Calculated properties

indium oxide bromide in Pmmn was studied in HSE06, where its calculated bandgap equals 3.18 eV.

Within r²SCAN, KCo2Ge2 in I4/mmm is found to have a mass density of 5.18 g/cm3, an energy relative to the most stable decomposition products of 166 meV atom⁻¹, an E_coh of 3.60 eV per atom and an electronic density of states at the Fermi level N(E_F) of 0.61 per eV per atom.

Within r2SCAN+rVV10, KAlSiTeSe3 in P1 is found to have a net magnetic moment μ of 0.00 μ_B/atom.

In the lab, BaFeSi4O10 (P4/ncc) shows a bulk modulus of 62 GPa (gillespite I (tetragonal), single crystal, isothermal, static compression). Within r2SCAN+U, BaFeSi4O10 in P4/ncc is found to have a bulk modulus B_0 of 89 GPa.

Within r²SCAN, LaCoBe in P4/nmm is found to have a mass density of 6.38 g/cm3, an energy relative to the most stable decomposition products of 199 meV atom⁻¹ and an E_coh of 4.09 eV per atom.

Within r²SCAN, Cr5Te6 in R-3 is found to have a volume of 24.7 Å³ per atom.

Within HSEsol, MgZnSiO4 in Pnma is found to have a calculated min. direct gap of 5.25 eV, a mass density of 4.20 g/cm3 and an energy relative to the most stable decomposition products of 32 meV atom⁻¹.

Measurements on ZrS2 (P-3m1) find a bulk modulus of 32.7 GPa (powder, synchrotron XRD without pressure medium). 1T-zirconium disulphide in P-3m1 was studied in r2SCAN+D4, where its bulk modulus B_0 equals 34 GPa.

TaVO3 in R3c was studied in r²SCAN, where its largest atomic magnetic moment equals 1.84 μ_B, its spontaneous magnetization equals 0.42 T, its Fermi-level spin polarization magnitude equals 99 % and its energy of the lowest non-ferromagnetic order relative to the ferromagnetic state equals 57 meV per magnetic atom.

Within r²SCAN, LaY3Hf2Ta2N10 in Pm is found to have a calculated bandgap of 0.75 eV.

magnesium pyrovanadate in C2/m was studied in r2SCAN+U, where its rigidity modulus equals 46 GPa and its Young's modulus E equals 121 GPa.

Within r2SCAN+rVV10, Ba2Pr2Bi3 in R-3m is found to have an E_form of -1.03 eV per atom.